When tetragonal rutile SnO2 is calculated with an independent-particle absorption spectrum (r2SCAN+rVV10, shifted to HSE06's gap), the refractive-index anisotropy at 589 nm is 0.074, the RI at 589 nm is 1.97 and the computed blueshift of the optical absorption onset from the electronic band gap is 0.79 eV. Measurements on it find a size of the birefringence of 0.097 (cassiterite (rutile), at 589 nm) and a refractive index of 1.997 (at 589 nm).
When Ba3In2WO9 [P-3m1] is calculated with DFT-r2SCAN (remark: without LO-TO splitting), the highest phonon wavenumber at q = 0 (without LO–TO splitting) is 824 cm^-1.
When K2Te3 [Immm] is calculated with DFT-r2SCAN, the average volume per atom is 37.1 A^3/atom. When K2Te3 (Pnma) is measured, the volume is 37.70 Å³/atom (diffraction).
When PtCdIn [R-3m] is calculated with DFT-PBE, the average volume per atom is 22.5 A^3/atom.
When LiP2 [P2/m] is calculated with DFT-r2SCAN, the net magnetic moment μ is 0.00 μB per atom.
We ran DFT-HSE06 on LiHgSeBr [Pmm2] and found that its computed minimum direct band gap is 1.24 eV, its density is 5.47 g/cc and its formation energy with respect to competing phases is 36 meV/atom.
We ran DFT-PBEsol on Sc2InTi2N3 [P3m1] and found that its average volume per atom is 12.6 A^3/atom.
We ran DFT-r2SCAN on Ni2Ga2Ge [P-3m1] and found that its average volume per atom is 13.7 A^3/atom.